Calculated properties

MoSe2 (P-6m2) by HSE06+D3 => calculated band-gap energy 1.7 eV [measured: MoSe2 (P-6m2): optical gap 1.63 eV (film, 1 layer, 8 K, photoluminescence)]
charge-ordered AlO4V2 by r2SCAN meta-GGA => modulus of rigidity 94 GPa, elastic modulus (E) 245 GPa
As15CF79O (Cm) by rev-vdW-DF2 => atomic volume 15 A^3/atom
AsKMg3Te2 (P63/mmc) by HSE06 hybrid DFT => calculated smallest valence-to-conduction band separation at the same k-point 2.59 eV
YScZn2P2O2 (R3m) by HSE06 hybrid DFT => calculated band-gap energy 1.8 eV
N5Nb4 (I4/m) by r2SCAN meta-GGA => weighted surface energy γ̄ (Wulff shape) 1.41 J/m2, percentage area of the main crystallographic form in the equilibrium habit 61 %, Wulff shape flatness 1.04, elongation of the equilibrium morphology 1, particle sphericity from the Wulff construction 0.83, formation energy at a particle size of 5 nm -1.089 eV per atom
AlFe2RuSc2(010) surface (Cmcm) by r2SCAN meta-GGA => E_vac − EF 3.7 eV
GeSe (Cmcm) by HSE06 hybrid DFT => calculated band-gap energy 0.8 eV [measured: GeSe (orthorhombic): band gap 1.2 eV (approximate value)]
Cu24PbGe7 (Imm2) by r2SCAN meta-GGA => atomic volume 13 A^3/atom
Fe8SiO3(PO4)(P2O7)3 (P1) by r2SCAN+U => magnetic moment 0.0 μB/atom
Al2Ir2PtSbTa3 (P-4m2) by r2SCAN meta-GGA => ρ_calc 12.79 g cm⁻³, cohesive energy of the solid 6.64 eV per atom
La4Os(001) surface (I41/amd) by DFT-LDA => E_surf 0.8 J/m2
Hf2Li4N5Sc (P21/c) by r2SCAN meta-GGA => bulk modulus B0 152 GPa
CaMgO2 (R-3m) by r2SCAN meta-GGA => atomic volume 11 A^3/atom
Al3GaO6 (Cm) by r2SCAN meta-GGA => magnetic moment 0.0 μB/atom
BInMgO4 (Pnma) by r2SCAN meta-GGA => atomic volume 11 A^3/atom